Calculated properties

Compound & Symmetry & System & Functional & Result & observed \\
\hline
AlB2-type zirconium diboride & - & - & r²SCAN & elastic stiffness c33 443.1 GPa; elastic stiffness c44 256.3 GPa; direction-averaged Drude plasma frequency 4.466 eV; in-plane Drude plasma frequency 4.528 eV; c-axis Drude plasma frequency 4.341 eV; orientation-averaged ρλ product 23.80 10⁻¹⁶ Ω m² & C33 = 436 GPa (single crystal, 300 K, rectangular parallelepiped resonance), C44 = 247.5 GPa (single crystal, 300 K) \\
SnSi$_5$ & I$\bar{4}$m2 & - & GGA-PBEsol & elastic stiffness c33 133.3 GPa; elastic stiffness c44 60.46 GPa; ν$_H$ 0.242; Vickers hardness (empirical model) 7.699 GPa; polycrystalline longitudinal sound velocity 6.803 km s⁻¹; transverse elastic wave velocity in the polycrystal 3.970 km s⁻¹ & - \\
matlockite-type PbFBr & - & - & GGA-PBEsol & elastic stiffness c33 47.79 GPa; elastic stiffness c44 21.35 GPa; ν$_H$ 0.325; polycrystalline longitudinal sound velocity 3.058 km s⁻¹; transverse elastic wave velocity in the polycrystal 1.556 km s⁻¹; Debye temperature Θ$_D$ from the average sound velocity 186.5 K & - \\
AlBP$_2$ & R3m & - & GGA-PBEsol & elastic stiffness c33 283.4 GPa; elastic stiffness c44 61.06 GPa; ν$_H$ 0.227; Vickers hardness (empirical model) 10.91 GPa; polycrystalline longitudinal sound velocity 8.834 km s⁻¹; transverse elastic wave velocity in the polycrystal 5.253 km s⁻¹ & - \\
W$_3$Ta & P4$_2$/mmc & - & GGA-PBEsol & elastic stiffness c33 519.3 GPa; elastic stiffness c44 76.42 GPa; ν$_H$ 0.326; polycrystalline longitudinal sound velocity 4.862 km s⁻¹; transverse elastic wave velocity in the polycrystal 2.468 km s⁻¹; Debye temperature Θ$_D$ from the average sound velocity 324.4 K & - \\
BaHgO$_2$ & R$\bar{3}$m & -1% isotropic strain within the (0001) plane & GGA-PBEsol & elastic stiffness c33 149.8 GPa; elastic stiffness c44 4.72 GPa; strain energy E$_s$ 1.100 meV atom⁻¹; average in-plane normal stress (+ tensile, − compressive) -0.672 GPa; ν$_H$ 0.402; polycrystalline longitudinal sound velocity 3.243 km s⁻¹ & - \\
YAlN2 & P3m1 & +1% biaxial strain in the (0001) plane & GGA-PBEsol & elastic stiffness c33 187.1 GPa; elastic stiffness c44 42.15 GPa; strain energy E$_s$ 1.399 meV atom⁻¹; average in-plane normal stress (+ tensile, − compressive) 1.598 GPa; ν$_H$ 0.353; polycrystalline longitudinal sound velocity 6.763 km s⁻¹ & - \\
AlBN$_2$ & P$\bar{4}$m2 & +1.5% isotropic strain within the (001) plane & GGA-PBEsol & elastic stiffness c33 469.6 GPa; elastic stiffness c44 210.2 GPa; strain energy E$_s$ 5.276 meV atom⁻¹; average in-plane normal stress (+ tensile, − compressive) 6.911 GPa; ν$_H$ 0.215; polycrystalline longitudinal sound velocity 12.04 km s⁻¹ & - \\
MgHg2Te3 & I-4m2 & - & GGA-PBE & elastic stiffness c33 42.92 GPa; elastic stiffness c44 17.47 GPa; ν$_H$ 0.334; polycrystalline longitudinal sound velocity 2.868 km s⁻¹; transverse elastic wave velocity in the polycrystal 1.431 km s⁻¹; Debye temperature Θ$_D$ from the average sound velocity 144.8 K & - \\
TiMoN & I4$_1$md & - & GGA-PBEsol & elastic stiffness c33 160.9 GPa; elastic stiffness c44 90.78 GPa; direction-averaged Drude plasma frequency 3.175 eV; in-plane Drude plasma frequency 3.534 eV; c-axis Drude plasma frequency 2.296 eV; orientation-averaged ρλ product 12.51 10⁻¹⁶ Ω m² & - \\
BeZnSeTe & R3m & -3% isotropic strain within the (0001) plane & GGA-PBEsol & elastic stiffness c33 144.4 GPa; elastic stiffness c44 28.68 GPa; strain energy E$_s$ 19.05 meV atom⁻¹; average in-plane normal stress (+ tensile, − compressive) -4.469 GPa; ν$_H$ 0.296; polycrystalline longitudinal sound velocity 4.729 km s⁻¹ & - \\
GaAlN$_2$ & P4/mmm & -2.4% isotropic strain within the (001) plane & GGA-PBEsol & elastic stiffness c33 356.8 GPa; elastic stiffness c44 251.1 GPa; strain energy E$_s$ 15.30 meV atom⁻¹; average in-plane normal stress (+ tensile, − compressive) -12.09 GPa; ν$_H$ 0.205; polycrystalline longitudinal sound velocity 9.532 km s⁻¹ & - \\
trigonal Ti₂MoCN₂ & P3m1 & - & GGA-PBEsol & elastic stiffness c33 500.2 GPa; elastic stiffness c44 209.8 GPa; direction-averaged Drude plasma frequency 5.856 eV; in-plane Drude plasma frequency 6.097 eV; c-axis Drude plasma frequency 5.342 eV; orientation-averaged ρλ product 8.031 10⁻¹⁶ Ω m² & - \\
wurtzite zinc sulphide & - & at 16 GPa & GGA-PBEsol & elastic stiffness c33 224.5 GPa; elastic stiffness c44 21.64 GPa; ν$_H$ 0.411; polycrystalline longitudinal sound velocity 6.094 km s⁻¹; transverse elastic wave velocity in the polycrystal 2.367 km s⁻¹; Debye temperature Θ$_D$ from the average sound velocity 313.3 K & ZnS (P63mc) at ambient pressure: C33 = 138 GPa (single crystal, ultrasonic), C44 = 28.6 GPa, Poisson's ratio = 0.31 (single crystal); ZnS (phase not stated) at ambient pressure: longitudinal speed of sound = 5.47 km/s; ZnS (sphalerite, F-43m) at ambient pressure: transverse speed of sound = 2.56 km/s (mean value for mineral), Debye temperature = 310 K \\
ZrSiO4 & I41/amd & at 10 GPa & GGA-PBEsol & elastic stiffness c33 517.1 GPa; elastic stiffness c44 111.4 GPa; ν$_H$ 0.321; polycrystalline longitudinal sound velocity 9.257 km s⁻¹; transverse elastic wave velocity in the polycrystal 4.750 km s⁻¹; Debye temperature Θ$_D$ from the average sound velocity 723.8 K & ZrSiO4 (zircon, I41/amd) at ambient pressure: C33 = 489.6 GPa, C44 = 113.6 GPa, Poisson's ratio = 0.25 (298 K), longitudinal speed of sound = 8.935 km/s (single crystal, 298 K, Hill average from single-crystal elastic constants, ultrasonic pulse), transverse speed of sound = 4.828 km/s (single crystal, 298 K, Hill average from single-crystal elastic constants, ultrasonic pulse), Debye temperature = 725 K (derived from elastic constants) \\
Zr2TaC2N & P-3m1 & - & r²SCAN & elastic stiffness c33 495.1 GPa; elastic stiffness c44 209.2 GPa; direction-averaged Drude plasma frequency 5.665 eV; in-plane Drude plasma frequency 6.131 eV; c-axis Drude plasma frequency 4.591 eV; orientation-averaged ρλ product 11.94 10⁻¹⁶ Ω m² & - \\
ScIrSi$_3$ & I4mm & - & r²SCAN & elastic stiffness c33 268.5 GPa; elastic stiffness c44 43.59 GPa; direction-averaged Drude plasma frequency 4.079 eV; in-plane Drude plasma frequency 4.166 eV; c-axis Drude plasma frequency 3.899 eV; orientation-averaged ρλ product 19.59 10⁻¹⁶ Ω m² & - \\
MgZnO$_2$ & P3m1 & -1% isotropic strain within the (0001) plane & GGA-PBEsol & elastic stiffness c33 192.9 GPa; elastic stiffness c44 39.34 GPa; strain energy E$_s$ 1.729 meV atom⁻¹; average in-plane normal stress (+ tensile, − compressive) -2.025 GPa; ν$_H$ 0.362; polycrystalline longitudinal sound velocity 6.718 km s⁻¹ & - \\
GaInN$_2$ & R3m & - & GGA-PBEsol & elastic stiffness c33 318.3 GPa; elastic stiffness c44 59.16 GPa; ν$_H$ 0.304; Vickers hardness (empirical model) 10.57 GPa; polycrystalline longitudinal sound velocity 6.138 km s⁻¹; transverse elastic wave velocity in the polycrystal 3.256 km s⁻¹ & - \\
wurtzite cadmium sulphide & P6$_3$mc & - & GGA-PBE & elastic stiffness c33 85.67 GPa; elastic stiffness c44 14.96 GPa; ν$_H$ 0.355; polycrystalline longitudinal sound velocity 4.074 km s⁻¹; transverse elastic wave velocity in the polycrystal 1.931 km s⁻¹; Debye temperature Θ$_D$ from the average sound velocity 218.3 K & C33 = 91.83 GPa (hexagonal, single crystal, 298 K), C44 = 15 GPa (hexagonal, class 6mm), Poisson's ratio = 0.38 (hexagonal, 293 K, polycrystal average from single-crystal data), longitudinal speed of sound = 4.5 km/s (single crystal, 300 K, piezoelectrically active mode), transverse speed of sound = 1.8 km/s (300 K), Debye temperature = 210 K (300 K) \\
rhombohedral lanthanum oxyfluoride & - & - & GGA-PBEsol & elastic stiffness c33 180.3 GPa; elastic stiffness c44 56.48 GPa; ν$_H$ 0.305; polycrystalline longitudinal sound velocity 5.563 km s⁻¹; transverse elastic wave velocity in the polycrystal 2.948 km s⁻¹; Debye temperature Θ$_D$ from the average sound velocity 393.3 K & - \\
chalcopyrite copper indium telluride & - & at 6 GPa & GGA-PBEsol & elastic stiffness c33 93.63 GPa; elastic stiffness c44 27.57 GPa; ν$_H$ 0.385; polycrystalline longitudinal sound velocity 3.962 km s⁻¹; transverse elastic wave velocity in the polycrystal 1.712 km s⁻¹; Debye temperature Θ$_D$ from the average sound velocity 192.0 K & CuInTe2 (I-42d): longitudinal speed of sound = 3.52 km/s (at room temperature, by ultrasonic pulse-echo, on a polycrystal); CuInTe2 (I-42d) at ambient pressure: transverse speed of sound = 1.853 km/s (polycrystal, 295 K, ultrasonic pulse-echo), Debye temperature = 195 K (calorimetric, specific heat); CuInTe2 (I-42d) at ambient pressure: Poisson's ratio = 0.313 \\
AlB2-type VB2 & P6/mmm & - & GGA-PBEsol & elastic stiffness c33 519.0 GPa; elastic stiffness c44 245.4 GPa; highest Γ-point phonon frequency of the simulation cell 952.6 cm⁻¹; ν$_H$ 0.164; polycrystalline longitudinal sound velocity 11.10 km s⁻¹; transverse elastic wave velocity in the polycrystal 7.032 km s⁻¹ & - \\
RbYS$_2$ & R$\bar{3}$m & -1% isotropic strain within the (0001) plane & GGA-PBEsol & elastic stiffness c33 88.49 GPa; elastic stiffness c44 29.00 GPa; strain energy E$_s$ 1.720 meV atom⁻¹; average in-plane normal stress (+ tensile, − compressive) -1.016 GPa; ν$_H$ 0.249; polycrystalline longitudinal sound velocity 4.822 km s⁻¹ & - \\
germanium carbide & R$\bar{3}$m & -1.2% isotropic strain within the (0001) plane & GGA-PBEsol & elastic stiffness c33 436.9 GPa; elastic stiffness c44 97.94 GPa; strain energy E$_s$ 5.225 meV atom⁻¹; average in-plane normal stress (+ tensile, − compressive) -5.666 GPa; ν$_H$ 0.196; polycrystalline longitudinal sound velocity 7.857 km s⁻¹ & - \\
BAlSb$_2$ & R3m & - & GGA-PBEsol & elastic stiffness c33 162.8 GPa; elastic stiffness c44 34.86 GPa; ν$_H$ 0.256; Vickers hardness (empirical model) 5.888 GPa; polycrystalline longitudinal sound velocity 4.887 km s⁻¹; transverse elastic wave velocity in the polycrystal 2.798 km s⁻¹ & - \\
beryllium sulfate & I$\bar{4}$ & - & GGA-PBEsol & elastic stiffness c33 93.63 GPa; elastic stiffness c44 34.21 GPa; ν$_H$ 0.118; polycrystalline longitudinal sound velocity 5.582 km s⁻¹; transverse elastic wave velocity in the polycrystal 3.673 km s⁻¹; Debye temperature Θ$_D$ from the average sound velocity 526.0 K & - \\
AlB2-type yttrium diboride & - & - & GGA-PBEsol & elastic stiffness c33 348.1 GPa; elastic stiffness c44 171.5 GPa; ν$_H$ 0.146; polycrystalline longitudinal sound velocity 8.642 km s⁻¹; transverse elastic wave velocity in the polycrystal 5.566 km s⁻¹; Debye temperature Θ$_D$ from the average sound velocity 798.5 K & - \\
rutile germania & P4$_2$/mnm & +0.75% isotropic strain within the (001) plane & GGA-PBEsol & elastic stiffness c33 537.3 GPa; elastic stiffness c44 135.8 GPa; strain energy E$_s$ 1.079 meV atom⁻¹; average in-plane normal stress (+ tensile, − compressive) 2.534 GPa; ν$_H$ 0.250; polycrystalline longitudinal sound velocity 7.958 km s⁻¹ & unstrained GeO2 (rutile structure, P42/mnm): C33 = 599.4 GPa (298 K), C44 = 161.5 GPa (298 K); unstrained GeO2 (rutile, P42/mnm): longitudinal speed of sound = 8.56 km/s (298 K); unstrained GeO2 (tetragonal, P42/mnm): Poisson's ratio = 0.26 \\
HfTi$_2$CN$_2$ & P3m1 & - & GGA-PBEsol & elastic stiffness c33 499.0 GPa; elastic stiffness c44 208.1 GPa; direction-averaged Drude plasma frequency 5.910 eV; in-plane Drude plasma frequency 6.077 eV; c-axis Drude plasma frequency 5.561 eV; orientation-averaged ρλ product 9.141 10⁻¹⁶ Ω m² & - \\
2H-SnS2 & P-3m1 & at 3 GPa & PBE+D3(BJ) & elastic stiffness c33 62.37 GPa; elastic stiffness c44 20.92 GPa; ν$_H$ 0.275 & SnS2 (2H (also labelled 1T), trigonal berndtite, P-3m1) at ambient pressure: C33 = 39 GPa (single crystal, 295 K, rho*v_L^2 from time-domain Brillouin scattering velocity) \\
BaAlGeH & P3m1 & +1% isotropic strain within the (0001) plane & GGA-PBEsol & elastic stiffness c33 59.56 GPa; elastic stiffness c44 42.96 GPa; strain energy E$_s$ 1.653 meV atom⁻¹; average in-plane normal stress (+ tensile, − compressive) 1.323 GPa; ν$_H$ 0.177; polycrystalline longitudinal sound velocity 4.590 km s⁻¹ & - \\